Calculated properties

Compound & Space group & Case & Theory & Remark & Computed bandgap [eV] & lab value \\
\hline
orthorhombic perovskite BaO3Ti & - & shear strain of +1.5% between the [010] and [001] directions & RS-DDH & - & 3.94 & unstrained BaO3Ti (perovskite): band gap = 3.4 eV (thermal gap (electron-hole ionisation enthalpy), extrapolated to 0 K) \\
NbO4Ti & I-4m2 & uniaxial strain ∥ [001]: +1% & DFT (PBEsol) & - & 0.00 & - \\
Pb2HgZn3O6 & P3m1 & - & CAM-B3LYP & - & 3.65 & - \\
CuPtY2 & P4/mmm & - & DFT-LDA & - & 0.00 & - \\
Cu2GeSe3TeZn & Cm & - & HSEsol & doubtful & 0.71 & - \\
AuBa2Cu & R3m & uniaxial strain ∥ [1-100]: +2.4% & TM & - & 0.00 & - \\
Cd6S5Te & Cm & - & HSE06+D3(BJ) & - & 1.52 & - \\
CsCdBiBr6 & P312 & - & HISS & - & 4.73 & - \\
AuGeSc & P63mc & uniaxial strain ∥ [11-20]: -1% & HSE06 hybrid DFT & - & 0.00 & - \\
Co2FeGa & Fm-3m & uniaxial strain ∥ [111]: -1.5% & DFT (PBEsol) & - & 0.00 & unstrained Co2FeGa (Fm-3m): band gap = 0 eV (metallic, no gap) \\
MgSe & P42/mnm & -0.8% biaxial strain in the (100) plane & M06 & - & 4.42 & unstrained MgSe (zincblende, F-43m): band gap = 4.0 eV \\
AsBi4Ga3In2 & R3m & - & HSE12s & - & 0.00 & - \\